Calculated properties

ScZr4Zn (Cmmm, No. 65), same cell size and shape as ScZr4Mg | DFT-PBEsol (remark: without LO-TO splitting) | maximum zone-center phonon frequency (no LO-TO splitting) 199 1/cm
1T-platinum disulphide (P-3m1, No. 164), under biaxial strain of +3% in the (10-10) plane | r2SCAN+D3(BJ) (remark: without LO-TO splitting) | maximum zone-center phonon frequency (no LO-TO splitting) 339 1/cm [measured: PtS2 (P-3m1): highest zone-centre phonon 343 cm⁻¹ (film, Raman)]
InBiO2 (P63/mmc), -3.6% biaxial strain in the (11-20) plane | DFT-HSE06 (remark: without LO-TO splitting) | maximum zone-center phonon frequency (no LO-TO splitting) 594 1/cm
TaWV2S8 (Pmm2, No. 25), +2.4% biaxial strain parallel to (010), zero out-of-plane strain | rVV10 (remark: without LO-TO splitting) | maximum zone-center phonon frequency (no LO-TO splitting) 381 1/cm
V2WMo (Fm-3m) | PET-MAD-S 1.6 (machine-learned potential) (remark: without LO-TO splitting) | maximum zone-center phonon frequency (no LO-TO splitting) 262 1/cm
LaPdZnSi2 (I-4m2, No. 119) | optB88-vdW (remark: without LO-TO splitting) | maximum zone-center phonon frequency (no LO-TO splitting) 375 1/cm
Na3InP2 (Ibam, No. 72) | DFT-PBEsol (remark: without LO-TO splitting) | maximum zone-center phonon frequency (no LO-TO splitting) 286 1/cm
As4Se3 (R-3m) | r2SCAN+D3(BJ) (remark: without LO-TO splitting) | maximum zone-center phonon frequency (no LO-TO splitting) 287 1/cm
Al2Hf2O7 (C2/m) | DFT-r2SCAN (remark: without LO-TO splitting) | maximum zone-center phonon frequency (no LO-TO splitting) 920 1/cm
Zn6Te5S (Cm) | r2SCAN+D3(BJ) (remark: without LO-TO splitting) | maximum zone-center phonon frequency (no LO-TO splitting) 282 1/cm
Zr4CdGa (I422, No. 97), +1% uniaxial strain parallel to [110] | DFT-HSE06 (remark: without LO-TO splitting) | maximum zone-center phonon frequency (no LO-TO splitting) 270 1/cm
IBr3 (P-1), at 1 GPa | HSE06+D3 (remark: without LO-TO splitting) | maximum zone-center phonon frequency (no LO-TO splitting) 241 1/cm
LiCd2InS4 (I-42m, No. 121) | DFT-PBEsol (remark: without LO-TO splitting) | maximum zone-center phonon frequency (no LO-TO splitting) 360 1/cm
InGa3P3Sb (Pm, No. 6), +2.25% [010]/[100] shear strain | MACE-MPA-0 (machine-learned potential) (remark: without LO-TO splitting) | maximum zone-center phonon frequency (no LO-TO splitting) 327 1/cm
wurtzite cadmium(II) telluride (P63mc, No. 186) | DFT-PBEsol (remark: without LO-TO splitting) | maximum zone-center phonon frequency (no LO-TO splitting) 145 1/cm [measured: CdTe (F-43m): highest zone-centre phonon 141 cm⁻¹ (Raman scattering)]
Al5AsSb4 (R3m, No. 160), under an applied pressure of 1.5 GPa | DFT-r2SCAN (remark: without LO-TO splitting) | maximum zone-center phonon frequency (no LO-TO splitting) 370 1/cm
Be4Se3O (Amm2) | MACE-MPA-0 (machine-learned potential) (remark: without LO-TO splitting) | maximum zone-center phonon frequency (no LO-TO splitting) 610 1/cm
zinc monoxide (P3m1, No. 156) | DFT-PBEsol (remark: without LO-TO splitting) | maximum zone-center phonon frequency (no LO-TO splitting) 543 1/cm [measured: ZnO (P63mc): highest zone-centre phonon 552 cm⁻¹ (the silent B1 mode, at 10 K, by inelastic neutron scattering, on a single crystal)]
Ba2Cd2O2SeTe (P3m1) | DFT-PBEsol (remark: without LO-TO splitting) | maximum zone-center phonon frequency (no LO-TO splitting) 495 1/cm
KLaTi2O6 (Imm2, No. 44) | BEEF-vdW (remark: without LO-TO splitting) | maximum zone-center phonon frequency (no LO-TO splitting) 773 1/cm
YLa2Ga3 (P4/mmm, No. 123) | DFT (LDA) (remark: without LO-TO splitting) | maximum zone-center phonon frequency (no LO-TO splitting) 158 1/cm
BaHOCl (P63mc, No. 186) | r2SCAN+D3(BJ) (remark: without LO-TO splitting) | maximum zone-center phonon frequency (no LO-TO splitting) 3773 1/cm
CaF2-type nickel disilicide, -2.25% biaxial strain parallel to (110), zero out-of-plane strain | CHGNet 0.3.0 (machine-learned potential) (remark: without LO-TO splitting) | maximum zone-center phonon frequency (no LO-TO splitting) 331 1/cm
La2PSb (P4/mmm, No. 123) | MACE-MPA-0 (machine-learned potential) (remark: without LO-TO splitting) | maximum zone-center phonon frequency (no LO-TO splitting) 153 1/cm